Simulation summary

Q: What does HSE06 give for Ag2PbS3 [P2_1/c]?
A: The theoretical band-gap energy is 0.43 eV.

Task: estimate the HSE06 result for NaYSiO4 [Pnma].
Answer: theoretical band-gap energy 6.08 eV

Task: estimate the r2SCAN+rVV10 result for TiAs2-type HfSb2 (spin polarisation off).
Answer: theoretical band-gap energy 0.00 eV

Task: estimate the GW (G₀W₀@r2SCAN) result for α-ScO(OH) [Pnma].
Answer: theoretical band-gap energy 7.60 eV

Task: estimate the r2SCAN+rVV10 result for SnO(SO4) [C2/c].
Answer: theoretical band-gap energy 3.78 eV

Task: estimate the HSE06 result for Bi14WO24 [P1].
Answer: theoretical band-gap energy 3.99 eV

Q: What does HSE06 give for NaSrHfSbO6 [F-43m]?
A: The theoretical band-gap energy is 5.44 eV.

Q: What does HSE06 give for SrAg2GeS4 [I-42m]?
A: The theoretical band-gap energy is 1.38 eV.
When it is measured, the band gap is 1.73 eV (tetragonal Ag2BaGeS4 type, powder, diffuse reflectance).

Task: estimate the HSE06 result for LaLu(PO4)2 [I-4m2].
Answer: theoretical band-gap energy 7.56 eV

Task: estimate the HSE06 result for BiInS4 [P2/m].
Answer: theoretical band-gap energy 0.00 eV

Q: What does HSE06+D3 give for Y2HfO5 [Cmcm]?
A: The theoretical band-gap energy is 5.87 eV.

Q: What does r2SCANh give for CaGe2O5 [Pbam]?
A: The theoretical band-gap energy is 4.79 eV.

Q: What does HSE06 give for In2SnS [I-42d]?
A: The theoretical band-gap energy is 0.20 eV.

Task: estimate the an optimally tuned hybrid with spin-orbit coupling result for Ge(TeO3)2 [P21/c].
Answer: theoretical band-gap energy 6.19 eV

Q: What does HSE06 give for Mg6SiO8 [Fm-3m]?
A: The theoretical band-gap energy is 6.84 eV.

Task: estimate the r2SCANh result for A-La2O3.
Answer: theoretical band-gap energy 5.04 eV
In the lab, it shows a band gap of 5.5 eV (optical edge).

Q: What does HSE06 give for ordered Ag2Te0.5S2.5 [I4/m]?
A: The theoretical band-gap energy is 0.00 eV.

Task: estimate the HSE06 result for BaCuCl3 [Cmcm].
Answer: theoretical band-gap energy 3.99 eV

Q: What does HSE06 give for Sr2InTaO6 [I4/m]?
A: The theoretical band-gap energy is 5.92 eV.
Experimentally, Sr2InTaO6 (P21/c) has a band gap of 3.84 eV (powder, diffuse reflectance).

Q: What does HSE06 give for Hf(CN2)2 [Pbcn]?
A: The theoretical band-gap energy is 3.79 eV.

Task: estimate the HSE06 result for Ba2MgGe2O7 [P-421m].
Answer: theoretical band-gap energy 5.52 eV

Q: What does HSE06 give for Sm2SiO4Se [Pbcm] (remark: 4f levels left out)?
A: The theoretical band-gap energy is 3.66 eV.

Q: What does HSEsol give for Aurivillius-phase BaBi2Nb2O9?
A: The theoretical band-gap energy is 2.86 eV.
Experiment gives BaBi2Nb2O9 (I4/mmm) a band gap of 3.3 eV (tetragonal).

Task: estimate the r2SCAN result for CuFeIrS4 [Imma].
Answer: theoretical band-gap energy 0.00 eV